Computed values

WC predicts that BiIn2Ni2Co2Sb in Pm (superlattice with a 1 + 1 repeat) has a calculated electronic band gap of 0.00 eV.
WC gives ω-Ta in P6/mmm a calculated electronic band gap of 0.00 eV. As measured, Ta (phase not stated) has a band gap of 0 eV (a metal, no gap).
HSE06 hybrid DFT predicts that BiNbO4 in P2/c has a calculated electronic band gap of 3.34 eV. In the lab, BiNbO4 (Pnna) shows a band gap of 3.08 eV (powder, diffuse reflectance).
v2-sregTM gives Al5Ir in P4/mmm a calculated electronic band gap of 0.00 eV.
DFT (PBEsol) predicts that Pb4SrBa in P2/m (superlattice with a 1 + 1 repeat) has a calculated electronic band gap of 0.00 eV.
r2SCANh gives ZnHg3S2Te2 in P3m1 a calculated electronic band gap of 0.26 eV.
WC predicts that SnNiSb2 in P3m1 has a calculated electronic band gap of 0.00 eV.
M08-SO gives Pb2CaTe3 in Immm a calculated electronic band gap of 3.29 eV.
revTPSS predicts that CuCNSe in R3m has a calculated electronic band gap of 1.99 eV.
HSE06 hybrid DFT predicts that Sn2Ag3Cu3 in Pmm2 (superlattice with a 1 + 1 repeat) has a calculated electronic band gap of 0.00 eV.
r2SCAN meta-GGA gives GaY3C in Pm-3m a calculated electronic band gap of 0.00 eV.
HSE06+D3(BJ) predicts that 2H-CrS2 has a calculated electronic band gap of 1.10 eV.
HSE06 hybrid DFT gives Cu2YLiP2 in P-3m1 a calculated electronic band gap of 0.00 eV.
HSE06 hybrid DFT gives fluorite-type Al2Au a calculated electronic band gap of 0.00 eV. In experiments on it, the band gap is 0 eV (a metal, no gap).
GW (G₀W₀@HSE06) predicts that BiYO3 in P3m1 (superlattice with a 1 + 1 repeat) has a calculated electronic band gap of 4.05 eV. In the lab, BiYO3 (defective fluorite-type cubic, Fm-3m) shows a smallest direct gap of 3.6 eV (film, spectroscopic ellipsometry and optical transmission).
TPSS gives ScYC3N6 in Cm (superlattice with a 1 + 1 repeat) a calculated electronic band gap of 2.23 eV.
AM05 predicts that B19 IrW has a calculated electronic band gap of 0.00 eV.
mBEEF gives Cu2PtAg in P2/c (superlattice with a 4 + 4 repeat) a calculated electronic band gap of 0.00 eV.
HISS predicts that GaAlNi2Pd2Pt2 in Pmmm (superlattice with a 2 + 2 repeat) has a calculated electronic band gap of 0.00 eV.
M06-SX gives TaZrSeTe3 in P3m1 a calculated electronic band gap of 0.00 eV.
HSEsol predicts that MgAl2Se4 in P-42m has a calculated electronic band gap of 2.96 eV.
DFT (PBEsol) predicts that In4AuRh in P4/mmm has a calculated electronic band gap of 0.00 eV.
PBEsol+DMFT predicts that CoRuNb in P63/mmc has a calculated electronic band gap of 0.00 eV.
HSE06 hybrid DFT gives Ag8InSbBi2 in P-4m2 (superlattice with a 1 + 1 repeat) a calculated electronic band gap of 0.00 eV.